First-principles data

Formula  Space group  System  Method  Result  measured
MoNbLiO6  Pbcn, No. 60  (0 1 0) surface  r2SCAN meta-GGA  γ_surf 0.26 J/m²  -
AlSbO4  P2/c, No. 13  -  r²SCAN with independent particles and G0W0's gap, at 589 nm  Δn at 589 nm (for hν < direct E_g) 0.041; n at 589 nm (for ħω < direct E_g) 1.85  -
Si3F10  Pm, No. 6  -  HSE06 hybrid DFT  calculated bandgap energy 3.13 eV  -
VO2  P-3m1, No. 164  -  r2SCAN meta-GGA  cell volume per atom 11.3 Å^3/atom  VO2 (P21/c): volume 9.79 Å³/atom (diffraction)